Within DFT-PBEsol, tetragonal Th4As3PTe4 (I-42m, no. 121) is found to have an aggregate shear-wave velocity V_S of 2.122 km/s and a Debye temperature from elastic constants of 237.5 K.
ε-Ag3Sn (Pmmn) was studied in DFT (LDA), where its N(E) within ~0.2 eV of E_F equals 0.268 states/eV per atom.
The (101) surface of CsK (P4/mmm) (11.7 Å film) was studied in DFT-PBEsol, where its mean nearest-neighbour (NN) spacing equals 4.764 Å, its z_max − z_min of the slab's atomic positions equals 8.254 Å and its minimum interatomic distance equals 4.700 Å.
Within DFT (LDA), a silver dopant on a ruthenium site (site 3 of 4) in hexagonal PtRu3 (P-6m2, no. 187) (16.7% Ag doping, -1% biaxial strain in the (0001) plane) is found to have a N(E) within ~0.4 eV of E_F of 1.039 states/eV per atom.
Within DFT-PBEsol, the (010) surface of monoclinic ordered Ta0.25Nb0.75As0.25P0.75 (Cm, no. 8) (6.7 Å thick layer) is found to have a mean nearest-neighbour (NN) spacing of 2.460 Å, a z_max − z_min of the slab's atomic positions of 5.553 Å and a minimum interatomic distance of 2.391 Å.
orthorhombic ordered Hf0.25Zr0.75O2 (Amm2, no. 38) was studied in DFT-r2SCAN, where its unit-cell parameter a equals 3.594 Å, its cell length b equals 7.183 Å and its c lattice constant equals 10.43 Å.
cubic Pt3NiTi4Si4 (P-43m, no. 215) was studied in DFT-PBE, where its cell volume per atom equals 16.4 Å³ per atom.
The (0001) surface of Mn3Sn (P63/mmc) (8.5 Å film) was studied in DFT (LDA), where its magnetic moment equals 1.78 Bohr magnetons per atom.
Within DFT-PBE, a neutral antimony monovacancy (site 1 of 3) in monoclinic Al2SbBi (Pm, no. 6) (24-atom simulation cell, with respect to the elemental phases) is found to have a defect formation enthalpy ΔH_f of 3.30 eV.
Measurements on Sb2SeTe2 (alloy, R-3m) find a band gap of 0.24 eV (300 K, infrared transmission). Within HSEsol, rhombohedral Sb2SeTe2 (R3m, no. 160) is found to have a computed band-gap energy of 0.27 eV.
A bromine dopant on a sulfur site in orthorhombic ordered Cd0.5Zn0.5Se0.5S0.5 (I212121, no. 24) (1 out of 8) was studied in DFT-PBE, where its unit-cell parameter a equals 5.850 Å, its cell length b equals 5.859 Å, its c lattice constant equals 11.89 Å, its mean dopant–neighbour distance over the 4 closest atoms equals 2.812 Å and its change in cell volume per atom equals 3.108 %.
Within DFT-PBE, monoclinic Mg2Sr4P3Cl3 (C2/m, no. 12) (remark: doubtful: so small a gap may close between the k-points) is found to have a computed band-gap energy of 0.03 eV.
Within DFT-PBEsol, the (10-10) surface of trigonal ordered Sn0.25Ge0.75 (P-3m1, no. 164) (film thickness: 3.6 Å, termination: H) is found to have an ionization potential of 4.71 eV.
An iron dopant on a cobalt site (site 2 of 2) in monoclinic Ni2Co3Si10 (C2/m, no. 12) (1 out of 6) was studied in DFT-PBE, where its substitution energy E_sub equals 0.49 eV.
Ga4Al2P3N3 (C222) was studied in PET-OMAD-S+D3(BJ) (machine-learned potential), where its cell volume per atom equals 14.7 Å³ per atom.
A manganese dopant on a scandium site (site 1 of 2) in monoclinic Y3Sc4N7 (C2/m, no. 12) (1 out of 12) was studied in DFT-HSE06, where its computed widest DOS gap near the Fermi level E_F equals 0.250 eV, its computed occupied-unoccupied gap equals 0.250 eV, its total spin magnetic moment of the cell equals 4 μ_B and its max. atomic spin moment m_s equals 3.779 μ_B.
In experiments on GeO2 (P3121), the band gap is 6.6 eV (hexagonal, quartz type). alpha-quartz GeO2 (P3121, no. 152) was studied in DFT (LDA), where its computed band-gap energy equals 2.93 eV.
A gold dopant on a zinc site in monoclinic ZnMg2O3 (P2/m, no. 10) (1 out of 8) was studied in DFT-PBEsol, where its total spin magnetic moment of the cell equals 1 μ_B and its max. atomic spin moment m_s equals 0.406 μ_B.
Within MACE-MPA-0 (machine-learned potential), monoclinic ordered Hf0.5Ti0.5O2 (P2/c, no. 13) is found to have a cell volume per atom of 13.0 Å³ per atom.
Within DFT-PBEsol, the (001) surface of orthorhombic GaAu (Pnma, no. 62) (12.6 Å thick layer) is found to have an E_surf of 1.07 J/m^2.
A chlorine dopant on a carbon site (next to 6 Ti) in rhombohedral Ti3NbC4 (R-3m, no. 166) (1 out of 16) was studied in DFT (LDA) (remark: doubtful: it includes the strain energy of another functional's geometry), where its substitution energy E_sub equals 0.14 eV.
Within SevenNet-0 (machine-learned potential), neutral antisite molybdenum on the aluminum sublattice (site 2 of 5) in trigonal ordered W0.5Mo0.5Al5 (P312, no. 149) (48-atom simulation cell, with respect to the elemental phases) is found to have a defect formation enthalpy ΔH_f of -0.62 eV.
The (100) surface of monoclinic CoRuSi2 (P21, no. 4) (9.1 Å thick layer) was studied in PET-OMat-S (machine-learned potential), where its E_surf equals 2.41 J/m^2.
cubic ordered Zn0.25Cd0.75S (P-43m, no. 215) was studied in DFT-PBEsol, where its Hill-averaged shear modulus G_H equals 20.58 GPa, its Young's modulus E in the Hill approximation equals 55.89 GPa, its alloy formation enthalpy from the F-43m parent compounds CdS and ZnS equals 9.933 meV/atom, its ν_VRH equals 0.358, its longitudinal sound speed in the polycrystalline material equals 4.430 km/s and its aggregate shear-wave velocity V_S equals 2.085 km/s.